{"compound": "Al1 La1 S1 Se1", "space_group": "Pm", "system": "biaxially strained by +1.6% in the (001) plane", "method": "hybrid DFT (HSE06)", "lattice constant a [Å]": 4.298, "lattice constant b [Å]": 4.165, "lattice constant c [Å]": 5.720, "density [g/cm³]": 4.766, "mean distance to the nearest neighbour [Å]": 2.596, "shortest distance from La to its first shell of neighbours [Å]": 3.067}
{"compound": "rhombohedral LaAlO3", "space_group": "R-3c", "system": "+1.6% biaxial strain in the (10-10) plane", "experiment": "unstrained LaAlO3 (R-3c): thermal conductivity 9 W/(m K) (295 K)", "method": "DFT (r2SCAN)", "lowest optical phonon at the zone centre (negative if imaginary) [cm⁻¹]": 55.69, "mean lattice thermal conductivity at 300 K [W/(m K)]": 9.415, "mean lattice thermal conductivity at 300 K with a single isotope of each element [W/(m K)]": 9.422}
{"compound": "TiNbNi2Zn2", "space_group": "P-3m1", "method": "PET-OMat-S (machine-learned potential)", "bulk modulus [GPa]": 149}
{"compound": "Al1 O6 Pb2 Ta1", "space_group": "Pmm2", "method": "MS-PBEl", "remark": "doubtful: it includes the strain energy of another functional's geometry", "formation energy [eV/atom]": -2.09}
{"compound": "Na2ThPbSeS3", "space_group": "Pm", "method": "DFT (r2SCAN)", "formation energy [eV/atom]": -1.57}
{"compound": "H2 I4 Na1 Rb1", "space_group": "I222", "method": "DFT (r2SCAN)", "hole mass (harmonic mean over directions) [m_e]": 1.091}
{"compound": "Al3 Ge1 Zr2", "space_group": "Pmm2", "method": "MACE-MPA-0 (machine-learned potential)", "volume [Å³/atom]": 17.8}
{"compound": "Cu3 In1", "space_group": "I4/mmm", "method": "DFT (r2SCAN)", "remark": "without LO-TO splitting", "highest zone-center phonon [cm-1]": 212}